Computed values

Formula	Space group	System	Theory	Remark	Magnetization M [μB/atom]	measured
trigonal KNiRhCl6	P312	-	GGA-PBEsol	-	0.22	-
FeSnPb	Ima2	spins alternating (001) planes	r²SCAN+rVV10	-	0.00	-
tetragonal CoAu2Pd	P4/mmm	-	TASK	-	0.54	-
IrCo4Ni	P3m1	-	r²SCAN	-	1.43	-
tetragonal Pt6NiBi	P4/mmm	-	PBEsol+SOC	-	0.14	-
tetragonal Er2CuO4	I4/mmm	-	PBEsol+SOC	-	0.83	-
monoclinic FeCoPdNi	P2/m	under biaxial strain of +1% in the (001) plane, other dimensions fixed	GGA-PBEsol	-	1.38	unstrained Fe0.25Co0.25Ni0.25Pd0.25 (alloy, Fm-3m): saturation moment per atom = 1.478 μB (magnetization isotherm at 50 K)
monoclinic Ti3Rh6Fe2Ni	C2/m	-	r²SCAN	-	0.74	-
monoclinic MnPtS4	C2/m	-	PBEsol+SOC	-	0.50	-
orthorhombic MnLi4Au	Cmmm	-	r²SCAN	not the ground state	0.00	-
tetragonal Eu2Zn7Al	P-4m2	[110] axis strained uniaxially by +2%	AM05+U	-	1.43	-
Sr2HfNiO6	P4/mmm	-	r²SCAN	-	0.00	-
CrBi3Se6S2	C2/m	on the lattice of CrSb3Se6S2	r²SCAN+rVV10	-	0.16	-
orthorhombic Mn5Co6Ge	Immm	-	GGA-PBEsol	-	1.75	-
bcc Fe	Im-3m	-1.6% uniaxial strain along [111]	MVS	-	2.62	unstrained Fe (Im-3m): saturation moment per atom = 2.22 μB (bulk)
TiCo6Pt5	Cmmm	on the lattice of TiCo6Al5	r²SCAN	doubtful	0.95	-